Simulation summary

K2PbCl4 [C2/m], +1.6% biaxial strain in the (001) plane, other dimensions held
functional: HSE06 hybrid DFT
calculated electronic band gap: 4.30 eV

orthorhombic PdS2 [Pnnm]
functional: DFT-LDA
calculated electronic band gap: 0.00 eV
experimental value: PdS2 (Pbca): band gap = 0.7 eV

rhombohedral Al2GaC [R-3m]
functional: HISS
calculated electronic band gap: 0.00 eV

trigonal W2MoS8 [P-3m1]
functional: PBEsol+DMFT
calculated electronic band gap: 0.00 eV

LiNCO [R3m]
functional: GLLB-SC
calculated electronic band gap: 8.15 eV

Nb7Cr [I4/mmm]
functional: HSEsol
calculated electronic band gap: 0.00 eV

tetragonal Rh5Y2P2 [P4/mmm]
functional: PBEsol+SOC
calculated electronic band gap: 0.00 eV

monoclinic BiAgTe [C2/c]
functional: HSE06 hybrid DFT
calculated electronic band gap: 0.44 eV

monoclinic MnBGe [P21/m]
functional: r2SCAN+rVV10
calculated electronic band gap: 0.00 eV

orthorhombic TiCu2Se2Te [Imm2], +3% biaxial strain in (001), no Poisson relaxation
functional: HSE06 hybrid DFT
calculated electronic band gap: 1.24 eV

orthorhombic AlPtCoTi [Pmma], ε = +1.5% along [010], all other strain components zero
functional: r2SCAN-L
calculated electronic band gap: 0.00 eV

tetragonal CaTiO3 [I4/mcm], -2.25% uniaxial strain along [001]
functional: mTASK
calculated electronic band gap: 3.35 eV
experimental value: unstrained CaTiO3 (perovskite, Pnma): band gap = 3.5 eV (approximate)